{"compound": "LiAgAl2S4", "space_group": "Pc", "method": "HSE06", "calculated Eg [eV]": 4.09}
{"compound": "K2NiF4-type K2CoF4", "method": "r2SCAN+rVV10", "calculated Eg [eV]": 1.78}
{"compound": "BaFe2S3", "space_group": "Cmcm", "method": "HSE06", "calculated Eg [eV]": 2.10, "measured": "band gap = 0.16 eV (Arrhenius fit of resistivity)"}
{"compound": "KBiTi2O6", "space_group": "Amm2", "method": "HSE06", "calculated Eg [eV]": 4.05, "measured": "K0.5Bi0.5TiO3 (alloy, P4mm): optical gap = 3.01 eV (ceramic, direct, (αhν)^2 plot, UV-visible Tauc plot)"}
{"compound": "MnVO3", "space_group": "R3c", "method": "PBE", "calculated Eg [eV]": 0.00}
{"compound": "cubic Laves phase NaAu2", "method": "PBE", "calculated Eg [eV]": 0.00}
{"compound": "FeThBr6", "space_group": "P-1", "method": "r2SCAN+U", "calculated Eg [eV]": 2.92}
{"compound": "MgH(BH4)", "space_group": "Pbcm", "method": "DD-RSH-CAM", "calculated Eg [eV]": 8.58}